Calculated properties

formula & space group & system & theory & remark & result & experiment \\
\hline
sodalite-type Ca₄Al₆O₁₂Te & - & - & r²SCAN & - & bulk modulus B_0 93 GPa & - \\
CsCrN₂ & Fd3̄m & - & r²SCAN & - & crystal density 5.14 g/cm3; decomposition energy (negative if stable) -50 meV/atom; cohesive energy 4.01 eV/atom; DOS(E_F) 0.25 per eV per atom & - \\
In2GeS & I-42d & - & r2SCAN+rVV10 & - & crystal density 5.07 g/cm3; decomposition energy (negative if stable) 33 meV/atom; cohesive energy 3.43 eV/atom & - \\
ZrVMo & Imma & (121) surface & r²SCAN & - & specific surface energy 2.39 J/m2 & - \\
Ba₃S₄I₂ & C2/m & - & r2SCAN+rVV10 & - & crystal density 4.10 g/cm3; decomposition energy (negative if stable) 78 meV/atom; cohesive energy 4.21 eV/atom & - \\
MoF3 & R-3c & - & r2SCAN+U & - & formation energy from the elements -2.79 eV/atom & - \\
GeSi2S6 & C2/c & - & r²SCAN & - & volume per atom 22.9 Å^3/atom & - \\
Cu2Sb-type dimanganese antimonide & - & - & r²SCAN & - & formation energy from the elements -0.17 eV/atom & formation enthalpy = -0.113 eV/atom (298 K) \\
Al₂SbP & P4̄m2 & - & r²SCAN & - & crystal density 3.48 g/cm3; decomposition energy (negative if stable) 77 meV/atom; cohesive energy 3.71 eV/atom & - \\
scandium monotelluride (ScTe) & P6₃/mmc & - & the RPA on the bulk modulus (on r2SCAN's orbitals) & - & bulk modulus K calculated within the RPA 69.9 GPa & - \\
MgInAlTe₄ & I4̄ & - & G0W0 with spin-orbit coupling & - & computed bandgap energy 1.99 eV & - \\
Ag3Ni3TeO8 & C2/m & - & r²SCAN & the magnetic order is undecided & magnetic moment per atom 0.00 μB/atom & - \\
TiTaAl6 & P4/mmm & - & r²SCAN & - & volume per atom 15.7 Å^3/atom & - \\
Tutton's salt Tl₂Fe(SO₄)₂·6H₂O & - & - & PBEsol+DMFT at 600 K, paramagnetic & - & maximum DMFT instantaneous local moment √⟨m_z²⟩ 3.89 μB; maximum single-axis long-lived local moment of the paramagnetic phase from DMFT 3.87 μB; paramagnetic DFT+DMFT gap 3.24 eV & - \\
tristrontium diphosphide (Sr₃P₂) & I4̄2d & no spin & r²SCAN & - & volume per atom 30.5 Å^3/atom & - \\
iron titanium trioxide (FeTiO₃) & P1̄ & transition: Néel & HSE06 fit to orders, Monte Carlo & - & T_N from exchange constants fitted to HSE06 energies of spin configurations 38 K & FeTiO3 (ilmenite, R-3): Néel temperature = 55 K (approximate) \\
Pb₇SiTe₈ & Fm3̄m & - & r2SCAN+rVV10 & - & crystal density 7.86 g/cm3; decomposition energy (negative if stable) 75 meV/atom; cohesive energy 3.27 eV/atom & - \\
cobaltous chromate (CoCrO₄) & Cmcm & - & r2SCAN+U & - & volume per atom 11.9 Å^3/atom & volume = 11.92 Å³/atom (diffraction) \\
In₄SnSe₈ & R3m & - & derived from G0W0@HSE06 & - & G0W0 correction to the HSE06 band gap 0.32 eV & - \\
Ca₂LaRuO₆ & Pc & - & r2SCAN+rVV10, Reuss's bound at 300 K & - & bulk modulus (Reuss bound) at 300 K calculated with r²SCAN 139.7 GPa & - \\
TaCo2Al5 & I4/mmm & - & r²SCAN & - & formation energy from the elements -0.43 eV/atom & - \\
Pt₂Bi₃ & P6₃/mmc & - & r²SCAN & - & volume per atom 25.0 Å^3/atom & - \\
LaTi2Rh2 & I4/mmm & - & r²SCAN & - & bulk modulus B_0 117 GPa & - \\
(011̄8)-oriented NaBa₂N surface & R3m & - & r²SCAN & - & specific surface energy 0.24 J/m2 & - \\
Ti2CrRh & P4/mmm & (111) surface & r²SCAN & - & specific surface energy 2.45 J/m2 & - \\
Sb₄Se₃S₃ & Pmc2₁ & - & diffusion Monte Carlo on cohesion (with LDA's fixed nodes) & - & diffusion Monte Carlo cohesive energy 2.985 eV/atom & - \\
Cu₂CoSiO₅ & C2/c & - & r2SCAN+U & - & magnetic moment per atom 0.00 μB/atom & - \\
Fe₅Ni₂ & I4/mmm & - & PBEsol+DMFT at 600 K with a fixed double counting, paramagnetic & - & DMFT gap in the paramagnetic phase 0.0 eV; maximum DMFT instantaneous local moment √⟨m_z²⟩ 2.59 μB; maximum single-axis long-lived local moment of the paramagnetic phase from DMFT 2.25 μB & - \\
Ti₃CSb & Imma & - & r²SCAN & - & magnetic moment per atom 0.00 μB/atom & - \\
Mg₂Pd₅ & C2/c & - & r²SCAN & - & formation energy from the elements -0.49 eV/atom & - \\
CaSnF6 & Fm-3m & - & r2SCAN+rVV10 & - & formation energy from the elements -3.34 eV/atom & - \\
Pb₄SnTe₅ & R3̄m & - & r2SCAN+rVV10 & - & shear modulus of elasticity 28 GPa; Young modulus 70 GPa & - \\